Task: estimate the Stillinger-Weber (force field) result for tetragonal ordered Cd₀.₅Zn₀.₅S in P4̄m2, tetragonal (-4.5% axial strain along [100] at fixed cross-section) (remark: without LO-TO splitting).
Answer: highest Γ-point phonon frequency 474 cm-1

Q: What does PBE0@PBE give for monoclinic Ge4 S1 Se2 Te1 in Pm, monoclinic ([100] axis strained uniaxially by -1.5%)?
A: The calculated E_g (direct) is 1.823 eV.

When PtBi (P63/mmc) is measured, the volume is 22.13 Å³/atom (diffraction).
Q: What does r2SCAN give for NiAs-type PtBi?
A: The average volume per atom is 23.0 Å3/atom.

Task: estimate the PBE result for trigonal Al1 In1 P1 Sb1 in P3m1, trigonal (-2% equibiaxial strain in (112̄0)).
Answer: average volume per atom 27.3 Å3/atom

When K3 S4 Sb1 (Cmc21) is measured, the volume is 29.12 Å³/atom (diffraction).
Q: What does SCAN give for cubic K3 S4 Sb1 in I4̄3m, cubic?
A: The average volume per atom is 28.7 Å3/atom.

Experiment gives Ti2N (P42/mnm) a formation enthalpy of -397.4 kJ/mol, or -1.373 eV/atom (handbook value quoted as experimental).
Task: estimate the r2SCAN result for Ti2N in R-3m.
Answer: enthalpy of formation -1.40 eV atom⁻¹

In the lab, unstrained BAs (F-43m) shows a smallest direct gap of 4.12 eV (298 K, ellipsometry).
Q: What does GW (G0W0@PBE) give for BAs in F-43m (on the lattice of BP)?
A: The calculated E_g (direct) is 4.359 eV.

Q: What does PBE give for hexagonal La2 Sn1 in P6₃/mmc, hexagonal?
A: The enthalpy of formation is -0.60 eV atom⁻¹.